First-principles data

## Ti3ZnAl3Si2 (#189)
PET-OMat-S (machine-learned potential) results
remark: without LO-TO splitting
highest phonon wavenumber at q = 0 (without LO–TO splitting): 407 cm^-1

## PtAgCu2 (#225)
MACE-MPA-0 (machine-learned potential) results
remark: without LO-TO splitting
highest phonon wavenumber at q = 0 (without LO–TO splitting): 186 cm^-1

## HfAuCu4 (#216)
HSE06 results
remark: without LO-TO splitting
highest phonon wavenumber at q = 0 (without LO–TO splitting): 326 cm^-1

## Co2In3 (#164)
r²SCAN results
remark: without LO-TO splitting
highest phonon wavenumber at q = 0 (without LO–TO splitting): 218 cm^-1

## chalcopyrite CuBTe2
PBEsol results
remark: without LO-TO splitting
highest phonon wavenumber at q = 0 (without LO–TO splitting): 532 cm^-1

## Be2GePbP4 (#82)
MACE-MPA-0 (machine-learned potential) results
remark: without LO-TO splitting
highest phonon wavenumber at q = 0 (without LO–TO splitting): 584 cm^-1

## tetradymite-type Sb2SeTe2 (#166)
MACE-MPA-0+D3(BJ) (machine-learned potential) results
remark: without LO-TO splitting
highest phonon wavenumber at q = 0 (without LO–TO splitting): 180 cm^-1
observed: highest zone-centre phonon = 168 cm⁻¹ (rhombohedral tetradymite-type, 300 K, polarised micro-Raman)

## TiNb5 (#65), pressurized to 7.5 GPa
r²SCAN results
remark: without LO-TO splitting
highest phonon wavenumber at q = 0 (without LO–TO splitting): 234 cm^-1

## PtCu2 (#225)
MACE-MPA-0 (machine-learned potential) results
remark: without LO-TO splitting
highest phonon wavenumber at q = 0 (without LO–TO splitting): 172 cm^-1

## Pt4Ta3Nb (#139)
PET-MAD-S 1.6 (machine-learned potential) results
remark: without LO-TO splitting
highest phonon wavenumber at q = 0 (without LO–TO splitting): 242 cm^-1

## Be3ZnSe4 (#215), pressurized to 2.5 GPa
GFN1-xTB (tight binding) results
remark: without LO-TO splitting
highest phonon wavenumber at q = 0 (without LO–TO splitting): 572 cm^-1

## Al4P3Sb (#38)
PET-OMat-S+D3(BJ) (machine-learned potential) results
remark: without LO-TO splitting
highest phonon wavenumber at q = 0 (without LO–TO splitting): 435 cm^-1